First-principles data

Compound  Symmetry  System  Theory  Result  experimental value
Pb₆SSeTe₄  #8  -1% biaxial strain parallel to (100)  MACE-MPA-0 (machine-learned potential)  E_strained − E_unstrained 1.786 meV/atom; average in-plane stress (σxx + σyy)/2 (tensile > 0) -0.950 GPa  -
C17H22B10  P-1  at 2 GPa  r²SCAN+D3(BJ)-ATM  conduction-band effective mass 3.53 mₑ  -
Ga₄As₃Bi  #215  -  DFT-r2SCAN  energy relative to the ordered Amm2 structure -4.022 meV/atom  -
Ti₃CrC₄  #65  -  DFT-HSE06  N(E) within ~0.2 eV of EF 0.152 states/eV per atom; electron spin polarization in an energy window around EF 46.33 %; maximum atom-resolved spin moment 2.312 μB  -
AgAlGeS₄  #82  +2% axial strain in the [001] direction  vdW-DF-C09  direction-averaged hole mass mh (harmonic mean) 1.300 mₑ  -
AuO₂F  #20  -  HSE06+D3(BJ)  calculated band gap 1.80 eV  -
MnSn₄  #69  -  DFT-PBEsol  unit-cell parameter a 6.217 Å; cell parameter along the b axis 6.273 Å; c lattice constant 12.19 Å; density 7.405 g cm⁻³; average nearest-neighbor distance 2.713 Å  -
CaLa₂RhO₆  #148  -1.5% biaxial strain parallel to (0001)  DFT-r2SCAN  volume 13.4 Å³ per atom  -
CsTiI₃  #194  +1% biaxial strain parallel to (101̄0)  DFT (LDA)  N(E) within ~0.2 eV of EF 0.832 states/eV per atom; electron spin polarization in an energy window around EF 83.31 %; maximum atom-resolved spin moment 1.179 μB  -
TiO₃  #63  -  DFT (LDA)  formation energy per atom -2.65 eV per atom  -
GdAu₃Pb₆  #63  -  PBE+U  unit-cell parameter a 9.798 Å; cell parameter along the b axis 30.14 Å; c lattice constant 3.884 Å  -
VTi2Si3C6  P3m1  -1% uniaxial strain along [11-20]  DFT-r2SCAN  volume 11.4 Å³ per atom  -
Mo₃ReSe₄Te₄  #6  -0.5% axial strain in the [010] direction  r²SCAN+rVV10  N(E) within ~0.4 eV of EF 0.257 states/eV per atom; E_strained − E_unstrained 0.179 meV/atom; σ (uniaxial, tension positive) -0.619 GPa  -
PbCuF₄  #12  -  optPBE-vdW  net magnetic moment μ 0.17 μ_B/atom  -
Cr5NiSe8  P2/m  -  DFT-r2SCAN  N(E) within ~0.4 eV of EF 0.342 states/eV per atom; electron spin polarization in an energy window around EF 9.09 %; maximum atom-resolved spin moment 3.567 μB  -
Hf₂Ni₆B  #225  -  DFT-PBEsol  formation energy per atom -0.47 eV per atom  -
Al2TiN3  Cmmm  -  DFT-PBEsol  bulk modulus 270 GPa  -
2H-niobium disulphide  -  -0.75% axial strain in the [11̄00] direction  rSCAN  calculated band gap 0.00 eV  unstrained NbS2 (P63/mmc): band gap = 0 eV (a metal, no gap)
SnPb₁₄Si  #160  -  PET-MAD-S 1.6 (machine-learned potential)  elastic stiffness constant C44 10.42 GPa; νH 0.339; longitudinal sound speed in the polycrystalline material 2.463 km s⁻¹; transverse acoustic velocity vT in polycrystalline form 1.216 km s⁻¹; elastic Debye temperature θD 119.3 K  -
Sc₈C₄S₂TeSe  #44  -  DFT-r2SCAN  volume 16.3 Å³ per atom  -
As₄N₆O  #58  -  r²SCAN+D4  lowest zone-center optical phonon frequency (negative if imaginary) -69.75 1/cm; mean electronic dielectric constant ε∞ 4.171; static refractive index n(0) averaged over directions 2.042  -
ScBiO₃  #2  -  DFT-PBEsol  volume 14.3 Å³ per atom  ScBiO3 (C2): volume = 13.73 Å³/atom (diffraction)
Sr₂LaTaO₆  #12  -1% biaxial strain parallel to (001)  DFT-HSE06  volume 15.0 Å³ per atom  -
Ca₃HfTiO₇  #107  under 16 GPa pressure  DD-PBE0  calculated direct band gap 4.172 eV  -